First-principles data

Formula	Symmetry	Case	Theory	Result	measured
CuAu-I-type PtMn	-	uniaxially strained by +0.8% along [001]	MVS	calculated E_gap 0.0 eV	unstrained PtMn (P4/mmm): band gap = 0 eV (metallic, no gap)
La2CuSiAl6	P4mm	-	WC	ΔHf -0.4 eV per atom	-
CsLuRuH6	F-43m	-	HSE06	calculated E_gap 3.1 eV	-
BaSr3Mg2As4	Cm	+1.5% uniaxial strain along [001], other dimensions held	r2SCAN	average nearest-neighbor distance ⟨dNN⟩ 2.879 Å; min. Ba–1NN distance 3.180 Å; maximum first-shell Ba–neighbour separation r_max 3.472 Å	-
K3NaMoWO8	P3m1	-	HSE06+BSE	electron–hole binding energy of the lowest direct excitonic state 3.230 eV; energy of the first bright exciton 4.154 eV; n at 589 nm including e–h interaction 1.731	-
Nb2AgC	R-3m	-	LAK	average DOS within approximately ±0.2 eV of the Fermi level 0.479 states/eV per atom; mean magnitude of the group velocity on the Fermi surface 4.662 10⁵ m/s	-
ZrTiTa2Si2	I4mm	-	HSEsol	average DOS within approximately ±0.4 eV of the Fermi level 0.406 states/eV per atom; highest Γ-point phonon frequency of the simulation cell 410.0 cm^-1	-
MgPtCuIn	F-43m	-	PBEsol+SOC	stiffness matrix element C44 72.40 GPa; ν (Hill average) 0.391	-
LiSnSb	P3m1	-	rev-vdW-DF2	incompressibility 24 GPa	-
CdZn2SeTe2	P2	uniaxially strained by +2.4% along [010]	LAK	calculated E_gap 0.9 eV	-
CaRhSn	P4/nmm	-	r²SCAN+D3(BJ)-ATM	average DOS within approximately ±0.4 eV of the Fermi level 0.607 states/eV per atom	-
orthorhombic BaNi2P4	-	-	rMS-RPBEl	V/N 18 Å³ per atom	-
GaAl2BN4	R3m	-	WC	electron band mass 0.40 m_0	-
ScTa5	Cmmm	-	revTPSS	average DOS within approximately ±0.2 eV of the Fermi level 1.465 states/eV per atom	-
SrAlGaSe4	Ama2	lattice parameters set to BaAlGaSe4 values	PBEsol	calculated direct gap Eg,dir 2.431 eV	-
Ag3Ga	Pm-3m	-	PBEsol	average DOS within approximately ±0.2 eV of the Fermi level 0.309 states/eV per atom; mean magnitude of the group velocity on the Fermi surface 11.46 10⁵ m/s	-